Calculated properties

rhombohedral WS2, 2D sheet, 2 ML | PBEsol+D3(BJ)-ATM+SOC (remark: doubtful) | valence band maximum below the vacuum level 5.1 eV; vs experiment: WS2 (R3m): ionisation energy = 5.74 eV (film, 1 layer)
In2NCl [Pmn2_1, No. 31], 2D sheet, 2 ML | PBE+D3(BJ) | valence band maximum below the vacuum level 5.8 eV
ordered Ge0.5Si0.5O2 [P-42_1m, No. 113], (001) surface plane, t_film = 11.2 Å | DFT (LDA) | valence band maximum below the vacuum level 6.5 eV
ordered AlP0.5As0.5 [R3m, No. 160], (11-20) surface plane, t_film = 3.9 Å | HSE06@PBE | valence band maximum below the vacuum level 6.3 eV
LiNbO3-type LiTaO3, (11-20) surface plane, t_film = 7.7 Å | HSE06@PBE | valence band maximum below the vacuum level 8.2 eV
α-quartz GeO2 [P3221], (0001) surface, 5.8 Å film | HSE06@PBE | valence band maximum below the vacuum level 9.6 eV
wurtzite InN [P63mc], (10-10) surface, 6.1 Å film | DFT-r2SCAN | valence band maximum below the vacuum level 5.3 eV
NaYS2 [R-3m, No. 166], (11-20) surface plane, t_film = 7.9 Å | rSCAN | valence band maximum below the vacuum level 5.3 eV
ScInN2 [P3m1], (11-20) surface, 7.1 Å film | DFT (LDA) | valence band maximum below the vacuum level 4.7 eV
rhombohedral Bi2Se3, 2D sheet, thickness 1 layer | HSE06@PBE | valence band maximum below the vacuum level 6.3 eV
Ba2ZnO3 [C2/c, No. 15], (001) surface plane, t_film = 12.4 Å | DFT-PBEsol | valence band maximum below the vacuum level 4.2 eV
ordered Hg0.5Zn0.5Te [R3m, No. 160], (11-20) surface plane, t_film = 6.7 Å | WC | valence band maximum below the vacuum level 5.1 eV
wurtzite CuCl, (10-10) surface plane, t_film = 16.6 Å | DFT-r2SCAN | valence band maximum below the vacuum level 5.3 eV
LaTaO4 [I-4m2, No. 119], (100) surface plane, t_film = 4.0 Å | DFT-PBE | valence band maximum below the vacuum level 6.5 eV
InAl2Sb3 [Imm2], (010) surface, 20.2 Å film | PBE+D3(BJ) | valence band maximum below the vacuum level 4.6 eV
Sn2Ge2C [Cm], (010) surface, 7.9 Å film | PBEsol+D3(BJ) | valence band maximum below the vacuum level 4.3 eV
In2GaSe3, sheet | DFT-PBEsol (remark: doubtful) | valence band maximum below the vacuum level 5.9 eV
HInO2 [Pmn2_1, No. 31], (100) surface plane, t_film = 9.9 Å | revPBE | valence band maximum below the vacuum level 6.3 eV
Y2O3, (0001) thin film, thickness of about 10 Å, with substitution of the outermost Y by Ga | HSE06@PBE | valence band maximum below the vacuum level 7.6 eV
WZ GaAs, (11-20) surface plane, t_film = 8.0 Å | DFT-r2SCAN | valence band maximum below the vacuum level 5.5 eV; vs experiment: GaAs (phase not stated): ionisation energy = 5.47 eV (photothreshold)
K2MnF4 [I4/mmm], (001) surface, 13.1 Å film | DFT (LDA) | valence band maximum below the vacuum level 2.4 eV
Ga3P2As [Imm2, No. 44], (010) surface plane, t_film = 5.9 Å | DFT-PBE | valence band maximum below the vacuum level 5.1 eV
InSb, (110) film, about 9 Å thick, with As for the outermost Sb | DFT-PBE | valence band maximum below the vacuum level 4.7 eV
Ge2SeS [Pmc21], sheet, 1 layer | HSE06@PBE | valence band maximum below the vacuum level 4.9 eV; vs experiment: Ge2SeS (alloy, Pnma): ionisation energy = 5.6 eV (XPS)
PbBr2 [Cmce], sheet, 4 layers | rev-vdW-DF2 | valence band maximum below the vacuum level 7.0 eV
wurtzite ZnO [P63mc], (10-10) surface, 11.2 Å film | DFT-PBE | valence band maximum below the vacuum level 5.8 eV; vs experiment: ionisation energy = 7.82 eV ((10-10) face)
As2SSe2 [Cm], sheet, 2 layers | r2SCAN+D3(BJ) (remark: doubtful) | valence band maximum below the vacuum level 5.3 eV
beta-Ge3N4 [P6_3/m, No. 176], (0001) surface plane, t_film = 7.8 Å | DFT-PBEsol | valence band maximum below the vacuum level 5.8 eV
In2AlAs2Sb [Imm2, No. 44], (100) surface plane, t_film = 6.4 Å | DFT (LDA) | valence band maximum below the vacuum level 5.0 eV
TiSiC2 [P3m1, No. 156], (11-20) surface plane, t_film = 8.1 Å | DFT-PBE | valence band maximum below the vacuum level 4.2 eV
Zn6SeTe5 [C2, No. 5], (100) surface plane, t_film = 19.1 Å | DFT-r2SCAN | valence band maximum below the vacuum level 5.4 eV
CuAlO2 [Pna21], (100) surface, 10.4 Å film | PBEsol+U | valence band maximum below the vacuum level 5.7 eV